rVV10 gives ordered Hf0.6Zr0.4S0.6Se1.4 in P3m1 ((0001) plane strained biaxially by +1.5%) a volume per atom of 25.5 A^3/atom.

GFN1-xTB (tight binding) gives Mo3NbS8 in Pmm2 (remark: doubtful: it relaxed to a cell whose proportions differ from the given one's by over 8%) a volume per atom of 17.3 A^3/atom.

PET-OMat-S (machine-learned potential) predicts that Al2Ni9Pd in P4/mmm ((001) plane strained biaxially by -3%) has a volume per atom of 11.2 A^3/atom.

GGA-PBEsol gives YNbO4 in P-4m2 (at 2 GPa) a volume per atom of 11.1 A^3/atom. As measured, YNbO4 (C2/c) at ambient pressure has a volume of 12.22 Å³/atom (diffraction).

GGA-PBEsol predicts that AsBaIn in P63/mmc has a volume per atom of 30.6 A^3/atom.

PBE+D3(BJ) gives PtSe6Sn2 in P-3m1 a volume per atom of 23.4 A^3/atom.

EAM (force field) gives antifluorite magnesium plumbide (at 4.5 GPa) a volume per atom of 27.3 A^3/atom. Experimentally, Mg2Pb (Fm-3m) at ambient pressure has a volume of 26.38 Å³/atom (293 K, diffraction).

rVV10 predicts that AlB2N3 in Fmm2 has a volume per atom of 10.4 A^3/atom.

Tersoff (force field) predicts that 3C-SiC in F-43m (-0.5% biaxial strain in the (001) plane) has a volume per atom of 10.0 A^3/atom. When unstrained SiC (F-43m) is measured, the volume is 10.35 Å³/atom (diffraction).

MACE-MPA-0 (machine-learned potential) gives ordered MgS0.6Se0.2Te0.2 in Imm2 a volume per atom of 26.2 A^3/atom.

DFT-LDA gives FeGeSn in Ima2 (in the ferromagnetic phase) a volume per atom of 15.6 A^3/atom.

DFT-LDA gives SnGe10Si in Pm a volume per atom of 22.9 A^3/atom.

MACE-MPA-0 (machine-learned potential) predicts that Na2Pt in P63/mmc ((10-10) plane strained biaxially by +0.5%) has a volume per atom of 21.6 A^3/atom.

GGA-PBEsol predicts that ZrNbCN in R3m (+3% uniaxial strain along [11-20]) has a volume per atom of 11.6 A^3/atom.

GGA-PBE predicts that In2O6SiZn in R-3 ((0001) plane strained biaxially by +2%) has a volume per atom of 11.2 A^3/atom.

ADP (force field) gives Zr in Fm-3m a volume per atom of 23.4 A^3/atom. In the lab, Zr (Im-3m) shows a volume of 23.72 Å³/atom (diffraction).

GGA-PBE predicts that tungsten trioxide in P-421m ((001) plane strained biaxially by +2%) has a volume per atom of 14.4 A^3/atom. Measurements on unstrained WO3 (P21/c) find a volume of 13.24 Å³/atom (diffraction).

GGA-PBE predicts that HgPbPt in Imma has a volume per atom of 23.3 A^3/atom.

r2SCAN+D3(BJ)+SOC predicts that Rb in Im-3m has a volume per atom of 91.8 A^3/atom. Experiment gives it a volume of 88.23 Å³/atom (77 K, diffraction).

MACE-MPA-0 (machine-learned potential) gives Pb2SeTe in P-6m2 (at 8 GPa) a volume per atom of 33.9 A^3/atom.

GGA-PBE predicts that CdIn2Te4 in C2 has a volume per atom of 37.3 A^3/atom. In experiments on CdIn2Te4 (I-4), the volume is 34.10 Å³/atom (diffraction).

GGA-PBEsol predicts that K4NiPt in R-3m (uniaxially strained by +1% along [1-100]) has a volume per atom of 36.1 A^3/atom.

GGA-PBE predicts that full-Heusler GeLiPd2 has a volume per atom of 14.1 A^3/atom.

SevenNet-0+D3(BJ) (machine-learned potential) gives Ga5Al3Se6S2 in P3m1 (+2% biaxial strain in the (0001) plane) a volume per atom of 24.8 A^3/atom.